First-principles data

crystal, symmetry, system, theory, remark, cell volume per atom [Å³ per atom], observed
Ge3Pb3C2, R3m, -, r²SCAN+SOC, -, 21.6, -
Y2CoRh2Ge, C2/m, -, r²SCAN, -, 17.0, -
melonite (NiTe2), -, -, r²SCAN+SOC, -, 23.5, volume = 22.94 Å³/atom (diffraction)
HfNbSi2CGe3, Cm, -, r²SCAN, -, 16.9, -
ZnCdO2, P4/mmm, +1.2% uniaxial strain along [001], HSE06, -, 11.6, -
Nb2VFe3Ir3Ni3, P-1, -, r²SCAN, doubtful, 13.1, -
NaLaRuH6, F-43m, -, r²SCAN, -, 10.8, -
MgCd2Zn3Te6, P3m1, -, PET-OMat-S (machine-learned potential), -, 32.6, -
Ba2GaAl, R3m, -, vdW-DF3-opt2, -, 38.4, -
TiRu4Al3, P4/mmm, -, r²SCAN, -, 13.5, -
SnSiO4, Pnc2, -, r²SCAN, -, 9.8, -
Ga2AlPSb2, P3m1, -2% biaxial strain in the (10-10) plane, HISS, -, 25.0, -
Lu2Si2O7, C2/m, -, PBEsol+D3(BJ), -, 12.3, "volume = 12.51 Å³/atom (293 K, diffraction)"
ZrIrP, F-43m, -, r²SCAN+D3(BJ)+SOC, -, 17.9, -
Ti2TaAl5, I4/mmm, -, r²SCAN, -, 15.8, -
MgLa2Y, P4mm, -, HSE06, -, 33.6, -
Ti2Ag2InGa, P-6m2, -, r²SCAN, -, 17.5, -
ZrRu2Sn, Fm-3m, -0.5% biaxial strain in the (001) plane, r²SCAN, -, 16.5, -
Mo4C2SiGe, P-6m2, -, HSE06, -, 12.8, -
LaInAl2N4, I-4, -, r²SCAN, -, 13.8, -
Cd2OS, P3m1, -, r²SCAN+D3(BJ)+SOC, -, 20.2, -
TaTiB4, Pmmm, 1 + 1 superlattice, AM05, -, 8.7, -
Ti2Pd2InGa, P-6m2, -, PBEsol, -, 15.9, -
RuCoNiAl3, P4mm, +1% biaxial strain in the (110) plane, PBEsol, -, 12.3, -
SrScPO, Pmc2_1, -, MACE-MPA-0+D3(BJ) (machine-learned potential), -, 22.7, -
MgSn8, I4/mmm, -, PET-OMat-S (machine-learned potential), -, 26.9, -
Sc6Sn2N, P-3m1, -, r²SCAN+rVV10, -, 19.9, -
LaNi3Zn2, P6/mmm, -, HSEsol, -, 14.9, -
NbFe2, I4/mmm, -, PBEsol, -, 13.1, -
Ni2CuGa4, I4/mmm, -, HSE06, -, 13.7, -
AgCuAl, P-3m1, -, HSE12, -, 14.7, -
h-TiAl2, -, -2% biaxial strain in the (100) plane, MS-B86bl, -, 15.5, unstrained TiAl2 (Cmmm): volume = 16.09 Å³/atom (diffraction)